DFT results

We ran MS2 on W2Ru (Cmmm) and found that its theoretical electronic band gap is 0.0 eV.

When C3 Hf4 N1 (Pm-3m) is calculated with HISS, the theoretical electronic band gap is 0.0 eV.

We ran PBEsol on La1 O4 Sr1 (Cm) (+2.25% isotropic strain within the (100) plane) (remark: doubtful: the average over energy may be far from the value at the Fermi level itself, and can even change the other way) and found that its DOS near E_F (about ±0.2 eV) is 1.089 states/eV per atom.

We ran LDA+U on CdZrSeO6 (P312) (on the lattice of CdTiSeO6) and found that its theoretical direct band gap is 1.963 eV.

When Pb1 Ti2 Zn1 (P4/mmm) is calculated with PBEsol, the elastic tensor component C13 is 88.78 GPa, the elastic tensor component C33 is 164.0 GPa, the elastic tensor component C44 is 91.39 GPa, the ν_VRH is 0.268, the longitudinal acoustic velocity (polycrystalline average) is 4.655 km/s and the transverse elastic wave velocity in the polycrystal is 2.620 km/s.

We ran AM05 on Al2 As1 In2 P3 (P3m1) and found that its cell volume per atom is 24 A^3/atom.

We ran WC on Mg1 Sc2 Zn1 (P4/mmm) (same cell size and shape as Sc2AgZn) and found that its DOS near E_F (about ±0.2 eV) is 1.088 states/eV per atom and its average v_F is 2.189 10⁵ m/s.

We ran PET-MAD-S 1.6+D3(BJ) (machine-learned potential) on Ga5 In1 P3 Sb3 (P3m1) (external pressure of 3 GPa) and found that its lowest zone-center optical phonon frequency (negative if imaginary) is 24.50 cm^-1.

When Ag1 Au1 Ba1 Sr1 (F-43m) is calculated with HSE06, the lowest zone-center optical phonon frequency (negative if imaginary) is 42.05 cm^-1.

When Si2Sb2TeSe5 (P1) is calculated with optB86b-vdW, the ΔH_f is -0.3 eV atom⁻¹.

When Al3 As4 Ga1 In2 P2 (Cm) (external pressure of 2 GPa) is calculated with PBEsol, the cell volume per atom is 23 A^3/atom.

When Al1 F9 Sc2 (P-3m1) (-1.6% isotropic strain within the (0001) plane) is calculated with PBEsol, the ΔE vs. the undeformed cell is 2.703 meV per atom and the avg. in-plane stress (+ = tension) is -1.859 GPa.

We ran r²SCAN+rVV10 on Mn1 Ru2 Sn1 (Fm-3m) (remark: not the ground state) and found that its DOS near E_F (about ±0.2 eV) is 0.775 states/eV per atom, its average v_F is 3.107 10⁵ m/s, its spin polarisation near the Fermi level is 84.32 % and its maximum spin magnetic moment on a single atom is 3.579 μB. Measurements on it find an ordered moment of 3.4 μB (for Mn, 15 K, neutron powder diffraction).

When Al1 Ru1 W1 (P3_112) is calculated with mBEEF, the cell volume per atom is 14 A^3/atom.

When MgNbVO2F8 (Cm) is calculated with SevenNet-l3i5+D3(BJ) (machine-learned potential), the incompressibility is 25 GPa.

We ran r²SCAN+rVV10 on Ba2 Br6 Ca1 (R-3m) and found that its lowest zone-center optical phonon frequency (negative if imaginary) is 19.30 cm^-1.

We ran LDA on H (P6_3/mmc) and found that its cell volume per atom is 7 A^3/atom.

We ran HSE06 on In2 Mg1 P2 (P6_3/mmc) and found that its theoretical electronic band gap is 0.0 eV.

We ran LDA on Al3 Ni2 Ti1 (P-3m1) and found that its ΔH_f is -0.5 eV atom⁻¹.

We ran HSE06 on Nb2Ti2GeSi (P4mm) and found that its elastic tensor component C33 is 355.4 GPa, its elastic tensor component C44 is 70.50 GPa, its ν_VRH is 0.313, its longitudinal acoustic velocity (polycrystalline average) is 6.432 km/s, its transverse elastic wave velocity in the polycrystal is 3.354 km/s and its Debye temperature (elastic) is 444.7 K.

We ran PBEsol on CsRbAuF6 (Cm) (+2% biaxial strain in the (010) plane) (remark: doubtful: the average over energy may be far from the value at the Fermi level itself, and can even change the other way) and found that its DOS near E_F (about ±0.2 eV) is 0.595 states/eV per atom.

When Al7P5Sb2 (R3m) is calculated with HSE06, the theoretical electronic band gap is 0.8 eV.

We ran MACE-MPA-0 (machine-learned potential) on Heusler TiCo2Ge (remark: without LO-TO splitting) and found that its highest phonon wavenumber at q = 0 (without LO–TO splitting) is 246 cm^-1.

We ran HSE06+D3(BJ) on Mo1 S8 Ta2 V1 (Pmm2) and found that its DOS near E_F (about ±0.4 eV) is 0.177 states/eV per atom, its spin polarisation near the Fermi level is 6.14 % and its maximum spin magnetic moment on a single atom is 1.416 μB.

When Br1 F5 Mn1 Rb2 (I4mm) is calculated with RS-DDH, the net magnetization is 0.3 Bohr magnetons per atom.

When Bi1 Cu1 In2 Se2 (I-4m2) is calculated with PBEsol (remark: without LO-TO splitting), the highest phonon wavenumber at q = 0 (without LO–TO splitting) is 192 cm^-1.

We ran HISS+SOC on Ca2 Se3 (I4_1md) and found that its theoretical direct band gap is 1.292 eV.

We ran PBEsol on Cu2 Hg1 Sn1 Te4 (I-42m) (remark: without LO-TO splitting) and found that its highest phonon wavenumber at q = 0 (without LO–TO splitting) is 185 cm^-1.

When Al1 As4 B1 In2 (Amm2) (external pressure of 3 GPa) is calculated with PET-OMAD-S (machine-learned potential) (remark: without LO-TO splitting), the highest phonon wavenumber at q = 0 (without LO–TO splitting) is 557 cm^-1.

We ran HSE06 on F6 Ir1 Rb1 (R-3m) (same cell size and shape as KIrF6) and found that its net magnetization is 0.2 Bohr magnetons per atom.

We ran r2SCAN on Al1 Cu1 Mg2 S4 (I-42m) and found that its crystallographic density D_x is 2.712 g/cm^3, its avg. NN distance r_NN is 2.319 angstrom, its unit-cell parameter a is 5.476 angstrom, its unit cell dimension c is 10.92 angstrom and its mean bond length at the Mg site for 4-fold coordination is 2.432 angstrom.

We ran r2SCAN on Cd2 Hg1 S2 Se1 (Imm2) and found that its crystallographic density D_x is 5.892 g/cm^3, its avg. NN distance r_NN is 2.569 angstrom, its unit-cell parameter a is 4.229 angstrom, its cell parameter along the b axis is 12.68 angstrom, its unit cell dimension c is 5.975 angstrom and its mean distance between the mercury site and the 4 closest atoms is 2.617 angstrom.